Simulation summary

With r²SCAN, we obtain for SrO (P63/mmc) a V/N of 17 Å³ per atom. In experiments on SrO (Fm-3m), the volume is 17.18 Å³/atom (diffraction).

With GGA-PBEsol, we obtain for PtTa (Pmma) a V/N of 16 Å³ per atom.